{"compound": "(010)-oriented CoCu7 surface", "space_group": "P2_1/m", "system": "6.2 Å film", "method": "HSEsol", "density of states within about 0.2 eV of the Fermi level [states/eV per atom]": 0.250, "spin polarisation near the Fermi level [%]": 1.04}
{"compound": "(110)-oriented Br3CsZn surface", "space_group": "C2/m", "system": "7.7 Å film", "method": "r2SCAN", "calculated smallest direct gap [eV]": 4.685}
{"compound": "La5YBi2Te4", "space_group": "C2", "method": "HISS", "density of states within about 0.4 eV of the Fermi level [states/eV per atom]": 0.436, "energy of mixing from Y3BiTe2 and La3BiTe2 in the Immm structure [meV/atom]": 4.325}
{"compound": "Nb2RhAl3", "space_group": "P63/mmc", "system": "neutral Al vacancy, 36-atom cell, from the pure elements", "method": "HSE06", "remark": "doubtful: it includes the strain energy of another functional's geometry", "formation energy [eV]": 3.33}
{"compound": "ordered NbAs0.5P0.5", "space_group": "C2", "system": "C substituting for P (C_P) (site 2 of 2), 1 in 9", "method": "HSE06", "remark": "doubtful: it includes the strain energy of another functional's geometry", "substitution energy [eV]": 3.02}
{"compound": "SrRuP", "space_group": "P4/nmm", "system": "(100) surface, 6.0 Å film", "method": "r2SCAN+SOC", "density of states within about 0.2 eV of the Fermi level [states/eV per atom]": 0.752}
{"compound": "(100)-oriented AsCuSe2 surface", "space_group": "Pna2_1", "system": "3.8 Å film", "method": "PET-OMAD-S (machine-learned potential)", "surface energy [J/m2]": 0.11}
{"compound": "beta-ditantalum nitride", "method": "PET-MAD-S 1.6 (machine-learned potential)", "formation energy [eV/atom]": -1.05, "experiment": "formation enthalpy -270.7 kJ/mol (298.15 K, combustion bomb calorimetry)"}
{"compound": "SnSi5CGe5", "space_group": "Pmm2", "system": "neutral Sn vacancy, 48-atom cell", "method": "r2SCAN", "density of states within about 0.4 eV of the Fermi level [states/eV per atom]": 0.099}
{"compound": "(100)-oriented Co2NiPd6 surface", "space_group": "Fmmm", "system": "3.8 Å film", "method": "PBEsol", "work function [eV]": 5.03}
{"compound": "HfZr2NbN4", "space_group": "P4/mmm", "system": "Na substituting for Zr, 1 in 8", "method": "optB88-vdW", "density of states within about 0.4 eV of the Fermi level [states/eV per atom]": 0.328}
{"compound": "ordered Ge0.375Sn0.625", "space_group": "Fmm2", "method": "r2SCAN", "volume [Å³/atom]": 30.4}
{"compound": "Al2LaSc2", "space_group": "P4/mbm", "method": "SevenNet-l3i5 (machine-learned potential)", "formation energy [eV/atom]": -0.37}
{"compound": "(110)-oriented CuMo4Nb5 surface", "space_group": "P4/mmm", "system": "9.1 Å film", "method": "HSE06", "work function [eV]": 4.55}
{"compound": "(010)-oriented P2Sc3 surface", "space_group": "Pnma", "system": "3.7 Å film", "method": "r2SCAN", "work function [eV]": 3.14}
{"compound": "(110)-oriented Nb4Pt3Rh surface", "space_group": "P4/mmm", "system": "3.9 Å film", "method": "HSE06", "work function [eV]": 4.25}
{"compound": "AcLaSe4Tl2", "space_group": "P2/m", "method": "PBEsol", "hole mass (harmonic mean over directions) [m_e]": 0.302, "shear modulus (Hill average) [GPa]": 19.86, "Young's modulus (Hill average) [GPa]": 50.96, "Poisson's ratio (Hill average)": 0.283, "longitudinal speed of sound in a polycrystal [km/s]": 3.038, "transverse speed of sound in a polycrystal [km/s]": 1.672}
{"compound": "Pt3S4Se4V", "system": "In substituting for Pt (In_Pt) (next to 3 S and 3 Se) in a sheet, 1 in 9", "method": "PBEsol", "substitution energy [eV]": 0.03}
{"compound": "Au3Cu", "space_group": "Pm-3m", "system": "Pd substituting for Cu (Pd_Cu), 25% Pd", "method": "HISS", "density of states within about 0.4 eV of the Fermi level [states/eV per atom]": 0.231}
{"compound": "V3Mo2Pd", "space_group": "P4/mmm", "system": "neutral Pd vacancy, 24-atom cell, from the pure elements", "method": "MACE-MPA-0 (machine-learned potential)", "formation energy [eV]": 2.52}
{"compound": "Mo10PSi5", "space_group": "C2", "system": "neutral Mo vacancy (V_Mo) (15-fold site), 32-atom cell, from the pure elements", "method": "HSE06", "remark": "doubtful: it includes the strain energy of another functional's geometry", "formation energy [eV]": 1.64}
{"compound": "(100)-oriented Ni13V2 surface", "space_group": "P-1", "system": "8.5 Å film", "method": "LDA", "remark": "doubtful: it includes the strain energy of another functional's geometry", "surface energy [J/m2]": 3.12}
{"compound": "FeIr4P3Y2", "space_group": "C222", "system": "Au substituting for Ir (Au_Ir) (site 2 of 3), 1 in 12", "method": "MS0", "remark": "doubtful: it includes the strain energy of another functional's geometry", "substitution energy [eV]": 1.79}
{"compound": "(11-20)-oriented Cd4NaP3 surface", "space_group": "R-3m", "system": "6.5 Å film", "method": "PBEsol+D3(BJ)", "electron affinity [eV]": 4.45}